Computed values

According to OFR2, MgY2Ni4Si3 (space group P-4m2, No. 115) (remark: doubtful: it includes the strain energy of another functional's geometry) has a ΔHf of -0.71 eV atom⁻¹.

According to r2SCAN, KTlMnSnI6 (space group R3, No. 146) has a ΔHf of -1.01 eV atom⁻¹.

At the PBEsol level, Ag3PSe4 (space group Pmn21) (-3% biaxial strain in the (001) plane) shows a cell volume per atom of 22.6 Å^3/atom.

At the LDA level, Co7In (space group Fm-3m, No. 225) (at 5 GPa) shows a net magnetic moment μ of 1.16 μB per atom.

According to PBEsol, WTeO6 (space group Cmmm) (-0.8% biaxial strain in the (100) plane) has a cell volume per atom of 14.4 Å^3/atom.

At the r2SCAN level, Ba5In (space group P4/mmm, No. 123) (-1% strain applied along the [100] axis) shows a cell parameter along the c axis of 18.23 Å, a density of 3.911 g/cm^3, an average nearest-neighbor distance ⟨dNN⟩ of 3.970 Å, a d_min(In–first shell) of 3.640 Å, a longest In bond length in the first coordination shell of 3.640 Å and a mean transverse normal strain of 0.245 %.

According to r2SCAN, BaMgZn2 (space group R3m, No. 160) (-1% strain applied along the [0001] axis) has a cell volume per atom of 27.3 Å^3/atom.

At the PBEsol level, Cs2RbTaS2Se2 (space group P2, No. 3) shows an energy difference ΔE with respect to the Fmm2 ordered configuration of -2.229 meV per atom.

According to MS2, TiPt4Al3 (space group P4/mmm, No. 123) has a near-Fermi-level density of states (DOS, window half-width ≈ 0.2 eV) of 0.442 states/eV per atom.

According to r²SCAN+D3(BJ), C8H18N2O4 (space group C2/m, No. 12) (at 6 GPa) has a unit-cell edge length a of 13.10 Å, a cell length b of 6.007 Å, a cell parameter along the c axis of 5.434 Å, a density of 1.644 g/cm^3, an average nearest-neighbor distance ⟨dNN⟩ of 1.112 Å and a d_min(H–first shell) of 1.051 Å. Experimentally, C8H18N2O4 (C2/m) has a = 13.17, b = 7.182, c = 5.798 Å (single crystal, 298 K, single-crystal X-ray diffraction, on the paper's own axes).

According to PBEsol, Pt2B (space group Pnnm, No. 58) (at 8 GPa) has a cell volume per atom of 12.5 Å^3/atom.

At the PBEsol level, MnZnGa4O8 (space group F-43m, No. 216) (-2% (111) biaxial strain) shows a net magnetic moment μ of 0.36 μB per atom.